DFT results

Within HSEsol, wurtzite cadmium monosulfide is found to have a theoretical band gap of 2.06 eV. As measured, CdS (P63mc) has a band gap of 2.4 eV (greenockite).

K3MoI6 (Fm-3m) was studied in PW91, where its total magnetic moment per atom equals 0.30 μB/atom.

dilithium metasilicate (Cmc2_1) (biaxially strained by -3.6% in the (001) plane, cell otherwise fixed) was studied in PBE0@PBE, where its theoretical minimum vertical band gap equals 8.665 eV.

TaNbO4 (Cmmm) was studied in DFT (PBEsol), where its cell volume per atom equals 11.7 Å³/atom.

LiHgB2Si2 (P-3m1) (external pressure of 3 GPa) was studied in DFT (PBE), where its a equals 3.417 Å, its lattice parameter c equals 8.360 Å, its ρ_calc equals 5.604 g cm⁻³, its mean distance to the closest neighbouring atom equals 2.262 Å and its average nearest-neighbor distance at the 12-coordinate Hg site equals 3.216 Å.

Within DFT (PBE), Ba3Y2S6 (I4/mmm) (sheared by +1.12% between the [100] and [001] axes) is found to have an elastic strain energy of 0.123 meV atom⁻¹ and a shear stress of 0.113 GPa.

Within optB86b-vdW, Al2PAs (P-4m2) (biaxially strained by +2.4% in the (001) plane, cell otherwise fixed) is found to have an elastic strain energy of 12.85 meV atom⁻¹ and an average in-plane stress (σ_xx + σ_yy)/2 (tensile > 0) of 3.779 GPa.

Within PET-MAD-S 1.6 (machine-learned potential), Hf3ZrO8 (Pmm2) (uniaxially strained by -0.5% along [001]) is found to have an elastic strain energy of 0.247 meV atom⁻¹ and a uniaxial stress (tension positive) of -1.484 GPa.

Within GW (G₀W₀@PBE), MgCd2S2Se (P3m1) is found to have a theoretical minimum vertical band gap of 1.946 eV.

Within MEAM (force field), FeCo7 (P4/mmm) is found to have a cell volume per atom of 11.2 Å³/atom.

Within HSE06@PBE, scheelite hafnium germanate is found to have a theoretical minimum vertical band gap of 5.815 eV.

orthorhombic barium metatitanate ((001) in-plane biaxial strain of -2.4%) was studied in DFT (PBEsol), where its distance from titanium to the furthest atom in its first coordination sphere equals 2.148 Å and its out-of-plane strain ε_⊥ for the (001) orientation equals 1.420 %.

Within MACE-MPA-0 (machine-learned potential), MgZn2O3 (P3m1) is found to have a cell volume per atom of 12.4 Å³/atom.

TaSiCSn (P3m1) was studied in DFT (PBEsol), where its cell volume per atom equals 16.5 Å³/atom.

In3AlP3Sb (Pmm2) (in the In3AlAs3Sb lattice) was studied in hybrid DFT (HSE06), where its theoretical band gap equals 0.87 eV.

Within PET-OMAD-S (machine-learned potential), Hf2ZrO6 (P-3m1) (external pressure of 10 GPa) is found to have a cell volume per atom of 10.3 Å³/atom.

Within DFT (PBEsol), ZrNbCrN3 (Imm2) (-2.25% biaxial strain in the (001) plane, other dimensions held) is found to have a mean distance to the closest neighbouring atom of 2.090 Å, a shortest Nb–X distance (X in the first shell) of 2.110 Å and a distance from niobium to the furthest atom in its first coordination sphere of 2.233 Å.

Ir3AlPb2I2 (Imm2) was studied in rev-vdW-DF2, where its ρ_calc equals 10.80 g cm⁻³, its mean distance to the closest neighbouring atom equals 2.771 Å, its a equals 3.970 Å, its cell parameter along the b axis equals 4.269 Å, its lattice parameter c equals 23.07 Å and its average Ir-site bond length (first coordination sphere) equals 2.788 Å.

Within r²SCAN+SOC, lead(II) zirconate (Pm-3m) is found to have an average electron effective mass of 0.30 m_0.

Within MACE-MPA-0 (machine-learned potential), RuCoAl2 (P4/mmm) (sheared by +6.75% between the [110] and [001] axes) is found to have an elastic strain energy of 21.41 meV atom⁻¹ and a shear stress of 8.087 GPa.

Within PET-MAD-S 1.6 (machine-learned potential), δ′-NbN (P63/mmc) (started as NiAs type) is found to have a cell volume per atom of 10.9 Å³/atom. Experiment gives NbN (P63/mmc) a volume of 10.55 Å³/atom (diffraction).

Sb (R-3m) (started as P21/m) was studied in PET-OMAD-S (machine-learned potential) (remark: doubtful: it includes the strain energy of another functional's geometry), where its energy relative to the R-3m phase equals 21.59 meV atom⁻¹.

Within DFT (PBE), Zn2SSe (P3m1) is found to have a cell volume per atom of 22.0 Å³/atom.

Within DFT (r2SCAN), BST 50/50 (Fm-3m) (biaxially strained by +1.5% in the (001) plane, cell otherwise fixed) is found to have an average electron effective mass of 0.65 m_0.